Benchmark for BaGaB4O8(OH)·H2O (P-1)

Volume. Calculations give 10.78 Å³/atom with DFT (r2SCAN). In the lab it is 10.79 Å³/atom (296 K, diffraction).